Computed values

crystal & symmetry & method & atomic volume [Å^3/atom] & measured \\
\hline
zinc-blende aluminum nitride & - & PET-OMat-S (machine-learned potential) & 10.7 & AlN (P63mc): volume 10.43 Å³/atom (diffraction) \\
ordered Hf0.5Zr0.5BrCl3 & P1, #1 & PET-OMAD-S+D3(BJ) (machine-learned potential) & 26.6 & - \\
ordered Ta0.5Nb0.5Sb & Imm2, #44 & DFT (PBE) & 21.4 & - \\
TaN & P-62m & DFT (PBE) & 11.5 & volume 11.34 Å³/atom (diffraction) \\
ordered Mg0.5Cd0.5SO4 & Amm2, #38 & DFT (PBEsol) & 11.8 & - \\
Co2Fe3 & R-3m, #166 & DFT-LDA & 10.6 & - \\
AuMg3 & P63/mmc, #194 & r2SCAN meta-GGA & 18.8 & volume 19.72 Å³/atom (diffraction) \\
ordered Mg0.25Cd0.5Zn0.25O & Pmmm, #47 & DFT (PBEsol) & 11.5 & - \\